First-principles data

Compound & Symmetry & System & Functional & Remark & Result & measured \\
\hline
BiP & R-3m & at 0.5 GPa & GGA-PBEsol & - & density 7.998 g/cm^3; average nearest-neighbor distance 2.704 Å; minimum nearest-neighbour distance for Bi 2.704 Å & - \\
Ni$_2$MgTe$_3$ & P6$_3$22 & +1.6% biaxial strain in the (0001) plane & SCAN & - & mean density of states in a window of roughly ±0.4 eV centred on E$_F$ 0.583 states/eV per atom & - \\
BaZnO2 & P3121 & -0.8% biaxial strain in the (10-10) plane & PET-MAD-S 1.6 (machine-learned potential) & - & mean atomic volume 16.7 Å^3/atom & unstrained BaZnO2 (P3121): volume = 16.84 Å³/atom (diffraction) \\
HfZrTiTe6 & Cm & +2% uniaxial strain along [010], other dimensions held & r2SCAN+D3(BJ) & - & calculated band-gap energy 0.00 eV & - \\
Pt$_3$Co$_7$Fe$_2$ & Cm & -1% biaxial strain in the (001) plane & r²SCAN & - & net magnetic moment μ 1.63 Bohr magnetons per atom & - \\
WMoIr2Ni4 & Amm2 & - & optB88-vdW & - & calculated band-gap energy 0.00 eV & - \\
C$_7$H$_3$F$_2$N & P2$_1$/m & at 3 GPa & GW (G₀W₀@PBE) & - & calculated direct gap E$_g$,dir 5.459 eV & - \\
GaZr$_4$B & P4/mcc & - & r²SCAN & - & mean density of states in a window of roughly ±0.4 eV centred on E$_F$ 0.996 states/eV per atom & - \\
ZnSr$_2$PAs & Cmc2$_1$ & - & LC-ωPBE & - & calculated band-gap energy 5.82 eV & - \\
InAu$_6$Cr & P4/mmm & no spin & WC & doubtful: it includes the strain energy of another functional's geometry & E − E(FM start) 1579 meV per Cr atom & - \\
C$_{14}$H$_{26}$NiO$_6$ & P$\bar{1}$ & - & r2SCAN+rVV10 & - & formation energy from the elements -0.41 eV/atom & - \\
Rh$_5$Pd$_3$W & Imm2 & - & r2SCAN+rVV10 & - & mean density of states in a window of roughly ±0.2 eV centred on E$_F$ 0.947 states/eV per atom & - \\
CuHfGeSi & P4/nmm & - & GGA-PBEsol & - & formation energy from the elements -0.51 eV/atom & - \\
AuCaO$_2$ & Cmmm & on the lattice of SrAuO2 & r²SCAN & doubtful: two programs disagree under PBEsol & average nearest-neighbor distance 2.203 Å & - \\
PbZnY & P6$_3$/mmc & - & r2SCAN+SOC & - & formation energy from the elements -0.57 eV/atom & - \\
ScSiO & R$\bar{3}$m & - & r²SCAN & - & density 3.363 g/cm^3; average nearest-neighbor distance 2.189 Å; length of lattice vector a 3.611 Å; unit cell dimension c 23.36 Å; average Sc-site bond length (4 nearest neighbors) 2.133 Å & - \\
Cu$_4$Ni$_3$Ru & P$\bar{4}$m2 & - & GGA-PBEsol & - & bulk modulus K 194 GPa & - \\
Ca2HfTiO6 & I4/m & +1.6% uniaxial strain along [100] & HSE & - & calculated band-gap energy 4.53 eV & - \\
Cd$_4$Sb$_2$S & I4/mmm & - & DFT-LDA & - & mean atomic volume 25.9 Å^3/atom & - \\
C$_4$O$_6$ & P2$_1$/c & - & rVV10 & - & onset energy of strong light absorption (abs. coeff. 10/μm) 3.732 eV; R(589 nm) 8.909 %; index of refraction at 589 nm 1.851; k (589 nm) 0.000; index of refraction at 193 nm 1.829; k (193 nm) 0.074 & - \\
NiZrSi$_3$ & Cmmm & - & PET-OMat-S (machine-learned potential) & - & bulk modulus K 145 GPa & - \\
Sc4AsS4 & C2/m & +3% uniaxial strain along [100] & GGA-PBEsol & - & mean density of states in a window of roughly ±0.2 eV centred on E$_F$ 0.260 states/eV per atom; energy difference ΔE with respect to the unstrained lattice 5.391 meV/atom; uniaxial stress σ (positive in tension) 2.896 GPa & - \\
Sn$_4$Mo$_3$ReW$_4$ & Amm2 & -1.5% biaxial strain in the (100) plane & r²SCAN & - & mean density of states in a window of roughly ±0.4 eV centred on E$_F$ 0.393 states/eV per atom; energy difference ΔE with respect to the unstrained lattice 9.524 meV/atom; average in-plane normal stress (+ tensile, − compressive) -5.728 GPa & - \\
H$_2$Ca$_2$O$_3$ & P$\bar{3}$m1 & -1.6% uniaxial strain along [11-20] & r2SCAN+rVV10 & - & onset energy of strong light absorption (abs. coeff. 10/μm) 5.606 eV; R(589 nm) 7.200 %; index of refraction at 589 nm 1.734; k (589 nm) 0.000; index of refraction at 193 nm 1.897; k (193 nm) 0.463 & - \\